| Compound | Space group | Case | Method | Remark | Result | experiment |
|---|---|---|---|---|---|---|
| La2FeCoSi2 | P-4m2, tetragonal | Ga atom occupying a Si lattice site, 1 in 8 | r2SCAN | - | near-Fermi-level density of states (DOS, window half-width ≈ 0.4 eV) 0.567 states/eV per atom | - |
| InSbTe3 | Cc | - | PBE | - | atomic volume 38.5 Å³ per atom | - |
| YAlN2 (11-20) | P3m1, trigonal | 5.2 Å film | PBEsol | - | calculated smallest valence-to-conduction band gap at the same k-point 1.318 eV | - |
| GeBiSbSe4 | R3m, rhombohedral | neutral Se vacancy (next to 3 Ge and 3 Sb), 28-atom cell, from the pure elements | PET-MAD-S 1.6 (machine-learned potential) | doubtful: it includes the strain energy of another functional's geometry | formation energy 1.70 eV | - |
| In5Sb4Bi | R3m | (11-20) surface, 7.0 Å film | PBE+D3 | doubtful: it includes the strain energy of another functional's geometry | surface energy per unit area 0.52 J m-2 | - |
| NiAgAl2 | R3m | - | r2SCAN | - | near-Fermi-level density of states (DOS, window half-width ≈ 0.2 eV) 0.448 states/eV per atom; avg. Fermi velocity v_F 5.625 10⁵ m/s | - |
| strontium chromate | P21/c, monoclinic | - | PBEsol | - | lattice constant a 6.689 angstrom; unit cell dimension b 7.372 angstrom; length of lattice vector c 8.550 angstrom; mass per unit volume 3.984 g/cm3; average nearest-neighbor distance ⟨d_NN⟩ 1.797 angstrom; ∠(a, c) of the conventional cell 126.4 deg | a = 7.065, b = 7.376, c = 6.741 Å (monazite-type, P21/n setting, powder XRD, on the paper's own axes), density 3.895 g/cm³ (monoclinic, 288 K) |
| LuCuS2 | P3m1, trigonal | - | PBE+D3(BJ) | - | calculated band gap E_g 1.28 eV | - |
| PdNiSi | P3m1 | (11-20) surface, 5.9 Å film | r2SCAN | - | near-Fermi-level density of states (DOS, window half-width ≈ 0.2 eV) 0.536 states/eV per atom | - |
| Ga2AlAs3 | P3m1 | (11-20) surface, 6.1 Å film | PBE | - | conduction band minimum below the vacuum level 4.79 eV | - |
| Al4HfZrC5 | R3m, rhombohedral | B atom occupying a C lattice site (site 4 of 5), 1 in 15 | PBEsol | - | substitutional energy 2.17 eV | - |
| Ga2AlSbAs2 (11-20) | P3m1, trigonal | 4.1 Å film | PBEsol | - | conduction band minimum below the vacuum level 3.74 eV | - |
| Al5InN6 | P31m, trigonal | - | MACE-MPA-0+D3(BJ) (machine-learned potential) | - | atomic volume 11.2 Å³ per atom | - |
| GaAlNP (11-20) | P3m1, trigonal | 5.2 Å film | PET-OMat-S (machine-learned potential) | - | surface energy per unit area 0.61 J m-2 | - |
| Ca2NH | P-3m1 | (10-10) surface, 12.0 Å film | vdW-DF-C09 | - | IP 1.39 eV | - |
| GaAlN2 | Pmn21 | (100) surface, 4.8 Å film | PBE | - | conduction band minimum below the vacuum level 3.89 eV | - |
| SnGe3Se8 | P-4, tetragonal | Bi atom occupying a Ge lattice site (site 1 of 2), 1 in 6 | PET-OMat-S (machine-learned potential) | - | substitutional energy 0.92 eV | - |
| WVS2Te2 | P-6m2, hexagonal | Br atom occupying a Te lattice site, 1 in 8 | PBE+D3(BJ) | - | near-Fermi-level density of states (DOS, window half-width ≈ 0.4 eV) 0.389 states/eV per atom; degree of spin polarisation around E_F -5.48 %; net spin magnetic moment per cell 0.451 Bohr magnetons; highest spin moment of any atom 0.284 Bohr magnetons | - |
| PtPdSe4 (010) | P21/c, monoclinic | 8.9 Å film | HSE06@PBE | - | calculated band gap E_g 0.87 eV | - |
| Fe8Co5Ni3 | P2/m, monoclinic | - | PBEsol | - | near-Fermi-level density of states (DOS, window half-width ≈ 0.4 eV) 0.990 states/eV per atom; degree of spin polarisation around E_F -54.55 %; highest spin moment of any atom 2.656 Bohr magnetons | - |
| IrPt3Si4 | Pm, monoclinic | neutral Si on the Pt site (site 3 of 3), 32-atom cell | r2SCAN | - | near-Fermi-level density of states (DOS, window half-width ≈ 0.4 eV) 0.232 states/eV per atom | - |
| niobium monoboride | - | (001)-oriented slab, about 8 Å thick, with V for the outermost Nb | PBE | doubtful | near-Fermi-level density of states (DOS, window half-width ≈ 0.2 eV) 0.354 states/eV per atom | - |
| KYS2 (11-20) | R-3m, rhombohedral | 6.1 Å film | revPBE | doubtful: it includes the strain energy of another functional's geometry | surface energy per unit area 0.64 J m-2 | - |
| TaPtAl2 | I4/mmm | - | PBE | - | mass per unit volume 11.20 g/cm3; average nearest-neighbor distance ⟨d_NN⟩ 2.815 angstrom; mean Pt–neighbor distance (12 nearest neighbors) 2.825 angstrom | - |